Calculated properties

With hybrid DFT (HSE06), we obtain for BaIr2B2 [I4/mmm] (remark: doubtful: it includes the strain energy of another functional's geometry) a formation enthalpy of -0.6 eV/atom. With r2SCAN+SOC, we obtain for HfMo2N3(10-10) [#182] (8.7 Å thick layer) a density of states within about 0.2 eV of the Fermi energy of 0.458 states/eV per atom. Calculations on SrIrSi [#129] with r2SCAN-L yield a calculated band gap of 0.0 eV. Calculations on Ir_Mn^{0} in TaMnIrRh [#119] (supercell size: 32 atoms) with hybrid DFT (HSE06) yield a density of states within about 0.4 eV of the Fermi energy of 0.404 states/eV per atom, a spin polarization near the Fermi level of -1.38 %, a cell spin magnetic moment of 4.445 μB and a maximum site-projected spin moment of 4.182 μB. Calculations on a (010) thin film of Ru2Si (around 8 angstroms thick, outermost ruthenium swapped out for cobalt) with HSE12 (remark: doubtful) yield an electron work function of 4.3 eV. Calculations on Co3Zn [#166] with DFT (r2SCAN) yield a magnetization M of 1.3 μB per atom. With r2SCAN-L, we obtain for V_Pt^{0} (site 4 of 4) in Mn2Pt9Sn [#123] (supercell size: 24 atoms) a density of states within about 0.4 eV of the Fermi energy of 0.683 states/eV per atom, a spin polarization near the Fermi level of 17.57 %, a cell spin magnetic moment of 17.62 μB and a maximum site-projected spin moment of 3.965 μB. With DFT (r2SCAN), we obtain for GeSi2(1 1 0) [#141] (d_slab = 5.5 Å, hydrogen termination) (remark: doubtful: the cells may differ in a second way, such as a distortion that only some of them made, so their differences needn't come from the stated change) a CBM depth below vacuum of 3.3 eV. Calculations on Na2TaNbO6 [#146] with DFT (LDA) (remark: doubtful) yield a directional harmonic mean hole mass ⟨1/mh*⟩⁻¹ of 5.065 m₀. With hybrid DFT (HSE06), we obtain for Nb_Ge (6-fold site) in post-titanite CaGe2O5 (site fraction 1/8) an energy of substitution of -2.2 eV. With r2SCAN+rVV10, we obtain for Ni_In in φ-AgIn2 (site fraction 1/16) an energy of substitution of 0.8 eV. With PBEsol+DMFT, we obtain for Hf2ZrNbS8 [#156] a largest screened d-shell local moment in the paramagnetic phase of 0.269 μB and a maximum instantaneous local moment of a d shell of 1.691 μB. With OFR2, we obtain for Sc2C3N6 [#12] a V/N of 11 Å³ per atom. Calculations on a (001) film of Zn3In (about 8 Å thick, with Cd for the outermost In) with DFT-PBEsol yield an electron work function of 4.3 eV. Calculations on K2Na2SSe [#99] with DFT (r2SCAN) yield a calculated largest energy gap near the Fermi level of 2.834 eV and a calculated energy gap between occupied and unoccupied states of 2.834 eV. With DFT-PBEsol, we obtain for BaMnRhP2 [#119] a density of states within about 0.4 eV of the Fermi energy of 0.580 states/eV per atom. Calculations on Nb substituting for Ca in cubic antiperovskite Ca3GeO [Pm-3m] (1 in 21) with r2SCAN+rVV10 yield a cell spin magnetic moment of 3 μB and a maximum site-projected spin moment of 1.633 μB. Calculations on La2Rh [#166] with PET-OMat-S (machine-learned potential) yield a bulk modulus K of 20 GPa. Calculations on Ta4NbC5 [I4/m] with hybrid DFT (HSE06) yield a calculated band gap of 0.0 eV. With MACE-MPA-0+D3(BJ) (machine-learned potential), we obtain for As_Mg in pyrite-type magnesium peroxide (site fraction 1/16) (remark: doubtful: the cell's symmetry or starting geometry may have kept it from a lower structure) an energy of substitution of 3.0 eV. Calculations on KCl (potassium chloride) with DFT-PBEsol yield a calculated band gap of 5.1 eV. Experimentally, it has a band gap of 8.7 eV. Calculations on a neutral Ti vacancy in a sheet of ZrTi3Se8 (36-atom cell, from the pure elements) with SCAN+rVV10 (remark: doubtful: it includes the strain energy of another functional's geometry) yield a defect formation energy of 6.3 eV. With r2SCAN+D3(BJ), we obtain for Ca2Bi2Se5 [#164] an a of 4.159 Å and a unit-cell edge length c of 16.62 Å. Calculations on Co4Ni5(1 0 0) [#139] (11.0 Å thick layer) with DFT (r2SCAN) yield a surface energy γ of 2.6 J/m2.